[DFT (PBE)] trigonal Te (space group P3121), -1.2% uniaxial strain along [1-100]: volume per atom = 34.8 A^3/atom [expt.: unstrained Te (P3121): volume = 34.00 Å³/atom (diffraction)]
[DFT (PBE)] V3AgZn8 (space group P4/mmm) (remark: doubtful): volume per atom = 14.5 A^3/atom
[LAK] cubic scandium nitride: volume per atom = 11.6 A^3/atom [expt.: volume = 10.94 Å³/atom (diffraction)]
[DFT (PBEsol)] Ba₂ZrTiO₆ (space group P4/mmm), (100) biaxial strain, ε = -1%: volume per atom = 13.4 A^3/atom